Computed values

At the r2SCAN level, monoclinic aluminum tantalate (space group P2₁/c, monoclinic) shows an average volume per atom of 10.3 Å^3/atom. In the lab, AlTaO4 (C2/m) shows a volume of 11.73 Å³/atom (diffraction).
At the PBE level, trigonal TiSi₄C₅ (space group P3m1, trigonal) shows an elastic shear modulus of 127 GPa and a Young's modulus of elasticity of 314 GPa.
At the HSE06 level, B3 aluminum arsenide shows a net magnetic moment μ of 0.00 μB/atom.
At the HSE06 level, orthorhombic calcium metagermanate perovskite shows a theoretical band gap of 3.89 eV.
According to r2SCAN, cubic MgLa₃C (space group Pm3̄m, cubic) has a net magnetic moment μ of 0.00 μB/atom.
At the r²SCAN+rVV10 level, rhombohedral zirconium nitride chloride (space group R3̄m, rhombohedral) (gap: HSE06, wavelength: 589, thickness: 500) shows a theoretical Kane energy at the minimum direct band gap of 0.03 eV.
According to r²SCAN+rVV10, monoclinic Ti₂ClF₅ (space group C2/m, monoclinic) has a largest local moment of 0.69 μB, a saturation magnetisation μ_0M_s of 0.19 T and an energy change from FM to the most stable non-FM ordering of 4 meV per magnetic atom.
At the r2SCAN level, orthorhombic NiCa₂Si₂ (space group Cmcm, orthorhombic) shows a compression modulus of 64 GPa.
According to r2SCAN, tetragonal ZnMgSe₂ (space group I4̄2d, tetragonal) has an electronic part of the relative permittivity at the r²SCAN level of 5.18.
At the PBE level, rhombohedral Si₉H (space group R3̄m, rhombohedral) shows a theoretical min. direct gap of 1.51 eV.
According to HSE06, hexagonal AuTlSe (space group P6₃/mmc, hexagonal) has a theoretical band gap of 0.00 eV.
According to r2SCAN, tetragonal TiNaSb (space group P4/nmm, tetragonal) has a net magnetic moment μ of 0.00 μB/atom.
According to r2SCAN, monoclinic NbHfSr₂O₆ (space group P2₁/c, monoclinic) has a theoretical density of 6.73 g/cm³, a crystal binding energy relative to isolated atoms of 6.68 eV per atom and a density of states at the Fermi level of 0.202 per eV per atom.
At the r2SCAN level, monoclinic Mn₂LiTeO₆ (space group Pc, monoclinic) shows an average volume per atom of 11.1 Å^3/atom.
At the HSE06 level, TaTcTe4 (space group Pc) shows a theoretical min. direct gap of 1.21 eV.
According to r²SCAN+rVV10, monoclinic germane (space group C2/c, monoclinic) has a ΔHf of 0.24 eV per atom.
At the HSE06 level, triclinic WO₅Te (space group P1̄, triclinic) shows a theoretical band gap of 4.28 eV.
At the r2SCAN level, tetragonal HfBaN₂ (space group P4/nmm, tetragonal) shows an elastic shear modulus of 45 GPa and a Young's modulus of elasticity of 119 GPa.
According to RPBE, hexagonal Nb₃CN₂ (space group P6₃/mcm, hexagonal) (compare: mixture) has an Eg (RPBE) of 0.00 eV.
At the r²SCAN+rVV10 level, Sr4SiI2Br2 (space group C2/m) shows a ΔHf of -1.61 eV per atom.
According to r2SCAN, monoclinic bismuth ferrite (space group P2/c, monoclinic) has a theoretical band gap of 2.48 eV.
According to r2SCAN, rhombohedral MnNi₂TeO₆ (space group R3, rhombohedral) has an average volume per atom of 10.8 Å^3/atom.
According to r2SCAN, rhombohedral Sn₂Au₇Rb₄ (space group R3̄m, rhombohedral) has a net magnetic moment μ of 0.00 μB/atom.
At the r²SCAN+rVV10 level, orthorhombic SnICl (space group Pnma, orthorhombic) shows an average volume per atom of 30.4 Å^3/atom.